Calculated properties

Sr₂C₃ in C2/m, no. 12 | DD-r²SCANH with spin-orbit coupling | calculated VBM–CBM gap 1.93 eV
LiMg₃VSi₃P₈ in P4̄, no. 81 | r2SCAN | calculated VBM–CBM gap 0.68 eV
Hf₂Ti in P6₃/mmc, no. 194 | r2SCAN | calculated VBM–CBM gap 0.00 eV
InGa₂Te₃ in C2/m, no. 12 | HSE06 | calculated VBM–CBM gap 1.52 eV
MnGa3O6 in P-1 | HSE06 | calculated VBM–CBM gap 3.09 eV
CuTaO₃ in C2/m, no. 12 | HSE06 | calculated VBM–CBM gap 2.88 eV; vs experiment: CuTaO3 (R-3c): band gap 2.23 eV (powder, diffuse reflectance)
Pm2Ti2O7 in Fd-3m | HSE06 (remark: 4f levels left out) | calculated VBM–CBM gap 4.48 eV
Pb3ZrTi2O9 in Pmm2 | HSE06 | calculated VBM–CBM gap 3.40 eV
Ca₄Cu₃Ga in Pmc2₁, no. 26 | r2SCAN | calculated VBM–CBM gap 0.00 eV
Ag₃NbS₄ in Pmn2₁, no. 31 | r2SCAN | calculated VBM–CBM gap 1.44 eV
La₂PdO₄ in I4₁/acd, no. 142 | HSE06 | calculated VBM–CBM gap 1.40 eV
Rb₂CuNbOTe₃ in P2₁/c, no. 14 | HSE06 | calculated VBM–CBM gap 2.13 eV